According to PBE+D3(BJ), NiClI (space group R3m, rhombohedral) has a K0 of 27 GPa.
According to PBE, hafnium diboride (space group P6/mmm, hexagonal) (at the lattice parameters of TiB₂) has a K0 of 439 GPa. As measured, unstrained HfB2 (P6/mmm) has a bulk modulus of 210 GPa (298 K, derived from measured Young's and shear moduli; common value for TiB2, ZrB2 and HfB2).
At the r2SCAN level, vacancy-ordered double perovskite cesium hexachlorostannate shows a K0 of 12 GPa.
According to rVV10, NbWTe₄ (space group P6̄m2, hexagonal) has a K0 of 39 GPa.
At the PBEsol level, LiWO₃ (space group R3̄c, rhombohedral) (at the lattice parameters of LiOsO₃) shows a K0 of 205 GPa.
According to SevenNet-l3i5 (machine-learned potential), IrCoNi₂Si₈ (space group P2/m, monoclinic) has a K0 of 151 GPa.
According to PBEsol, Ga₃NAs₂ (space group Imm2, orthorhombic) has a K0 of 90 GPa.
According to PET-MAD-S 1.6 (machine-learned potential), InGa3Al2Sb6 (space group Cm) has a K0 of 48 GPa.
According to MACE-MPA-0 (machine-learned potential), PbSn₃O₈ (space group Cmmm, orthorhombic) has a K0 of 159 GPa.
According to PBEsol, scandium aluminate (space group Cm, monoclinic) has a K0 of 163 GPa. Experiment gives ScAlO3 (Pnma) a bulk modulus of 218 GPa (isothermal equation of state from diffraction to 5.2 GPa).
According to MACE-MPA-0 (machine-learned potential), fcc Y (space group Fm-3m) has a K0 of 42 GPa. As measured, Y (hexagonal, P63/mmc) has a bulk modulus of 41.2 GPa.
At the PBEsol level, Sn2SSe (space group R-3m) shows a K0 of 59 GPa.
At the MACE-MPA-0 (machine-learned potential) level, MnPtSn (space group P4₂/mmc, tetragonal) shows a K0 of 113 GPa.
At the SevenNet-l3i5 (machine-learned potential) level, NaCl-type cupric oxide shows a K0 of 172 GPa.
At the MACE-MPA-0 (machine-learned potential) level, Fe₆PtAu (space group P4/mmm, tetragonal) shows a K0 of 160 GPa.
According to MACE-MPA-0 (machine-learned potential), ordered In₀.₅Al₀.₅P₀.₅Sb₀.₅ (space group P4̄m2, tetragonal) has a K0 of 58 GPa.
According to PBE, rock-salt indium monotelluride has a K0 of 40 GPa. As measured, InTe (Fm-3m) has a bulk modulus of 69.7 GPa (6-coordinate).
According to Stillinger-Weber (force field), Hg₃SeTe₂ (space group Imm2, orthorhombic) has a K0 of 45 GPa.
According to MACE-MPA-0 (machine-learned potential), Ag2TaNbO6 (space group R3) has a K0 of 80 GPa.
According to PBE, ZrPtNiSi2 (space group I-4m2) has a K0 of 174 GPa.
According to MACE-MPA-0 (machine-learned potential), Bi2RuLaO6 (space group R3) has a K0 of 91 GPa.
According to PBE, ordered PbZr₀.₅Hf₀.₅O₃ (space group P4/mmm, tetragonal) has a K0 of 160 GPa.
According to PBE+D3(BJ), GeSSe (space group P3̄m1, trigonal) has a K0 of 39 GPa.
According to PET-MAD-S 1.6 (machine-learned potential), ordered Ta₀.₅Nb₀.₅P (space group Cm, monoclinic) has a K0 of 170 GPa.